First-principles data

Calculations on LiMnNiGe (F-43m) with r2SCAN yield a total magnetic moment per atom of 1.00 μB/atom.

With r2SCAN+rVV10, we obtain for Hf₆AlP₂ (P2₁/c) a total magnetic moment per atom of 0.00 μB/atom.

Calculations on VFe (Fd-3m) with OFR2 yield a total magnetic moment per atom of 0.51 μB/atom. Experimentally, VFe (Pm-3m) has a saturation moment per atom of 0.41 μB (saturation magnetisation).

With r2SCAN, we obtain for VCo₁₂Ni₁₀B₆ (Fm-3m) (remark: the magnetic order is undecided) a total magnetic moment per atom of 0.61 μB/atom.

With r2SCAN, we obtain for Fe₂Ga₃Al₅ (P2₁) a total magnetic moment per atom of 0.01 μB/atom.

With r2SCAN+rVV10, we obtain for BiCuVO₆ (Pc) a total magnetic moment per atom of 0.00 μB/atom.

With r2SCAN+rVV10, we obtain for In₂S₃ (Cc) a total magnetic moment per atom of 0.00 μB/atom.

With r2SCAN+rVV10, we obtain for MoMnSb2 (P3m1) (remark: the magnetic order is undecided) a total magnetic moment per atom of 0.93 μB/atom.

With r2SCAN, we obtain for ZrFeSn₂ (Cmmm) (remark: the magnetic order is undecided) a total magnetic moment per atom of 0.66 μB/atom.

Calculations on LuScVFe₃ (R3m) with r2SCAN yield a total magnetic moment per atom of 0.45 μB/atom.

With r2SCAN, we obtain for Li₆O₂(O₂) (P-3m1) a total magnetic moment per atom of 0.00 μB/atom.

With r2SCAN+rVV10, we obtain for Si2CO6 (I4/m) a total magnetic moment per atom of 0.00 μB/atom.

Calculations on Ag₃InGeO₅ (Cmcm) with r2SCAN yield a total magnetic moment per atom of 0.00 μB/atom.

Calculations on BiCrO3 (R3c) with r2SCAN+rVV10 yield a total magnetic moment per atom of 0.00 μB/atom. In the lab, BiCrO3 (C2/c) shows a saturation moment per atom of 0.01 μB (in a saturating field, approximate weak net moment of antiferromagnet, below 120 K).

Calculations on Zn₃InGaN₄ (Pca2₁) with r2SCAN yield a total magnetic moment per atom of 0.00 μB/atom.

With r2SCAN, we obtain for Ti₃VRu₈Ge₃Si (Pm-3m) (remark: the magnetic order is undecided) a total magnetic moment per atom of 0.07 μB/atom.